Computed values

PET-OMat-S (machine-learned potential) gives Mg2Si (Fm-3m) (remark: without LO-TO splitting) a highest zone-center phonon frequency of 277 cm-1. In experiments on it, the highest zone-centre phonon is 267 cm⁻¹ (at 300 K).
PET-MAD-S 1.6+D3(BJ) (machine-learned potential) predicts that LuAuH₂F₂ (R3m, no. 160) (remark: without LO-TO splitting) has a highest zone-center phonon frequency of 1577 cm-1.